β-PtAl, +0.75% biaxial strain in the (001) plane; GGA-PBE; volume: 15 Å³ per atom
Tl6Sb5Bi [P-4m2, no. 115], -2% uniaxial strain along [100]; GGA-PBE; volume: 40 Å³ per atom
BaGaGeH [P3m1, no. 156]; r²SCAN; volume: 21 Å³ per atom
Sr2HfTiO6 [P4/mmm], +1% uniaxial strain along [110]; PET-MAD-S 1.6 (machine-learned potential); volume: 13 Å³ per atom
rubidium palladium fluoride Rb2PdF6 [Fm-3m, no. 225], -1% biaxial strain in the (001) plane; SevenNet-l3i5 (machine-learned potential); volume: 18 Å³ per atom [observed: unstrained Rb2PdF6 (Fm-3m): volume 17.48 Å³/atom (diffraction)]
Ti3Ru5RhAl3 intermetallic [P4mm, no. 99], +1.5% uniaxial strain along [100]; PET-OMat-S (machine-learned potential); volume: 14 Å³ per atom
ordered Ge0.5Si2.5N4 [Pm, no. 6]; MACE-MPA-0 (machine-learned potential); volume: 11 Å³ per atom
TaTiGeSi3 [C2, no. 5]; GGA-PBE; volume: 15 Å³ per atom
WCu intermetallic [P4/nmm, no. 129]; LDA; volume: 13 Å³ per atom
FeNiPBr [P3m1]; MACE-MPA-0 (machine-learned potential); volume: 16 Å³ per atom
Bi [P4/nmm, no. 129], at 4.5 GPa; r²SCAN; volume: 32 Å³ per atom [observed: Bi (R-3m) at ambient pressure: volume 34.99 Å³/atom (4 K, diffraction)]
GeSi5 [P3m1], +2% uniaxial strain along [0001]; GFN1-xTB (tight binding); volume: 23 Å³ per atom
Ba2Hf2O5S [I4/mmm, no. 139], -2.25% uniaxial strain along [110]; GGA-PBE; volume: 16 Å³ per atom
Au2CuSn3 intermetallic [Cm, no. 8]; r²SCAN; volume: 22 Å³ per atom
SnCd2Se2Te [Immm]; GGA-PBE; volume: 27 Å³ per atom
yttrium niobium oxide YNbO4 [Cmmm, no. 65]; GGA-PBEsol; volume: 13 Å³ per atom [observed: YNbO4 (C2/c): volume 12.36 Å³/atom (diffraction)]
titanium telluride TiTe2 [P63/mmc, no. 194]; rev-vdW-DF2; volume: 27 Å³ per atom [observed: TiTe2 (P-3m1): volume 26.76 Å³/atom (diffraction)]
MgLa2GeO6 [P4/mmm, no. 123]; MACE-MPA-0 (machine-learned potential); volume: 12 Å³ per atom
IrCu3Al8 [C222], +3% biaxial strain in the (001) plane; r²SCAN; volume: 15 Å³ per atom
lithium niobium oxide Li4NbO4 [I4/m, no. 87], +0.5% uniaxial strain along [100]; GGA-PBE; volume: 11 Å³ per atom
calcium ruthenium lead oxide Ca2RuPbO6 [P4/mmm, no. 123]; GGA-PBEsol; volume: 13 Å³ per atom
indium copper gallium oxide InCuGa2O4 [P-6m2, no. 187]; PBE+U; volume: 12 Å³ per atom
TaNbO5 [Pm], -2.25% uniaxial strain along [100]; GGA-PBEsol; volume: 14 Å³ per atom
HfTiZr2S8 [C222]; GFN1-xTB (tight binding); volume: 23 Å³ per atom